Computed values

Hg3Mg3Se5Te (space group P3m1, trigonal) by PET-OMAD-S (machine-learned potential) -> shear modulus (VRH average) 11.83 GPa, modulus of elasticity (Hill average) 32.62 GPa, elastic tensor component C11 66.34 GPa, elastic tensor component C12 38.87 GPa, elastic tensor component C13 31.32 GPa, elastic tensor component C33 68.21 GPa
AuCaGaSr (space group R3m, rhombohedral), same cell size and shape as SrCaRhGa by r²SCAN -> electron-phonon resistivity at 300 K 48 μΩ-cm
GaN2Sc (space group Pmn21, orthorhombic) by PBEsol -> calculated electronic band gap 2.6 eV
Cu5Mg (space group P6/mmm, hexagonal) by SevenNet-0 (machine-learned potential) -> frequency of the lowest Γ-point optical mode (negative values denote imaginary frequencies) -37.86 cm-1
Al3GaN4 (space group P-43m, cubic), biaxially strained by +1.5% in the (001) plane, cell otherwise fixed by PBEsol -> calculated electronic band gap 3.1 eV [experimental value: Al3GaN4 (alloy, P63mc): band gap = 5.2 eV (film, doped, 295 K, photoluminescence)]
CaAg2SnSe4 (space group I-4) by LDA (remark: doubtful) -> orientationally averaged effective hole mass (harmonic average) 0.282 m₀
Ge4Si3Sn (space group P3m1, trigonal) by CHGNet 0.3.0 (machine-learned potential) -> frequency of the lowest Γ-point optical mode (negative values denote imaginary frequencies) 32.62 cm-1
BaCrF6 (space group R-3m, rhombohedral), ε_biax = -1% in the (0001) plane by r²SCAN+rVV10 (remark: doubtful: the run may have ended in a false, metastable or unconverged electronic or spin state) -> calculated electronic band gap 0.0 eV